Computed values

Crystal & Space group & System & Functional & Remark & Result & experiment \\
\hline
Cs$_2$CdZnF$_6$ & #225 & - & PET-MAD-S 1.6 (machine-learned potential) & - & longitudinal wave speed c$_L$ in a polycrystal 4.400 km s⁻¹; S-wave velocity of the polycrystalline material 2.326 km s⁻¹; Debye temperature from elastic wave velocities 305.4 K & - \\
Ag3BiGa2Se6 & I-4 & - & DFT (r2SCAN) & - & m$_e$* 0.64 m_e & - \\
Sr$_3$HfSnO$_7$ & #107 & - & MS-PBEl & - & directional harmonic mean hole mass ⟨1/m$_h$*⟩⁻¹ 1.388 m_e & - \\
AcFeO$_6$Cl & #149 & - & DFT (r2SCAN) & - & theoretical VBM–CBM gap 0.00 eV & - \\
Ca2LaAuTe4 & P2/m & - & AM05 & - & theoretical VBM–CBM gap 0.00 eV & - \\
W$_2$FeB$_2$ & #127 & - & TPSS & - & average DOS within approximately ±0.2 eV of the Fermi level 0.444 states/eV per atom; spin polarisation in the vicinity of the Fermi level -34.35 %; maximum local spin moment 1.610 Bohr magnetons & - \\
Li3BiO4 & I-43m & on the lattice of Li3NbO4 & DFT (r2SCAN) & - & bulk modulus K 136 GPa & - \\
Co$_2$Ni$_2$In$_2$BiSb & #6 & - & OFR2 & - & average DOS within approximately ±0.2 eV of the Fermi level 0.625 states/eV per atom & - \\
MnNi$_5$In$_4$ & #123 & - & PBEsol+DMFT & - & theoretical VBM–CBM gap 0.00 eV & - \\
Li$_2$TeCl$_6$ & #162 & - & HSE06+D3 & - & length of lattice vector a 6.415 Å; unit cell dimension c 6.060 Å; density ρ 2.724 g/cc; mean nearest-neighbour (NN) spacing 2.545 Å; shortest Li nearest-neighbour distance 2.569 Å; distance from lithium to the furthest atom in its first coordination sphere 2.569 Å & - \\
AgSn$_4$ & #68 & - & hybrid DFT (HSE06) & doubtful & average DOS within approximately ±0.2 eV of the Fermi level 0.401 states/eV per atom & - \\
Cu$_2$CdHfSe$_4$ & #121 & -0.5% uniaxial strain along [001] & hybrid DFT (HSE06) & - & atomic volume 24.7 Å³/atom & - \\
Pd$_2$Ge & #129 & +2.4% biaxial strain in the (001) plane & DFT (r2SCAN) & - & average DOS within approximately ±0.2 eV of the Fermi level 0.200 states/eV per atom; energy difference ΔE with respect to the unstrained lattice 11.83 meV per atom; mean biaxial stress (tension positive) 4.865 GPa & - \\
PdSnS & Pca21 & - & DFT (r2SCAN) & - & length of lattice vector a 6.184 Å; cell parameter along the b axis 6.188 Å; unit cell dimension c 6.152 Å; density ρ 7.255 g/cc; mean nearest-neighbour (NN) spacing 2.503 Å & - \\
Ag3TeO3F3 & R3 & - & evGW0@r²SCAN & - & theoretical VBM–CBM gap 2.05 eV & - \\
C$_8$H$_{26}$Al$_2$N$_4$ & #2 & +2% biaxial strain in the (001) plane & HSE06+D3 & - & atomic volume 8.5 Å³/atom & - \\
KInS & #63 & - & DFT (r2SCAN) & - & formation energy per atom -0.99 eV atom⁻¹ & - \\
CO$_2$ & #136 & - & SevenNet-l3i5+D3(BJ) (machine-learned potential) & - & atomic volume 14.3 Å³/atom & CO2 (Pa-3): volume = 14.82 Å³/atom (150 K, diffraction) \\
CdSnSb2 & Pmm2 & - & TASK & - & theoretical VBM–CBM gap 0.00 eV & - \\
Cu$_4$CdHgSn$_2$Te$_8$ & #38 & - & PET-OMAD-S (machine-learned potential) & - & formation energy per atom -0.13 eV atom⁻¹ & - \\
Nb3Mo13 & Amm2 & -2.4% biaxial strain in the (001) plane & DFT (PBEsol) & - & atomic volume 15.3 Å³/atom & - \\
TaRh$_3$Co$_3$Al & #38 & +1.5% shear strain between [001] and [010] & DFT (r2SCAN) & - & mean nearest-neighbour (NN) spacing 2.551 Å; shortest Al nearest-neighbour distance 2.549 Å; distance from aluminum to the furthest atom in its first coordination sphere 2.759 Å & - \\
ZrRuFeSn & #216 & - & MS0 & - & theoretical VBM–CBM gap 0.83 eV & - \\
Ga2Al6N6AsP & Cm & +2% uniaxial strain along [100] & DFT (r2SCAN) & - & length of lattice vector a 10.91 Å; cell parameter along the b axis 6.597 Å; unit cell dimension c 7.931 Å; density ρ 3.899 g/cc; mean nearest-neighbour (NN) spacing 1.968 Å; shortest P nearest-neighbour distance 2.230 Å & - \\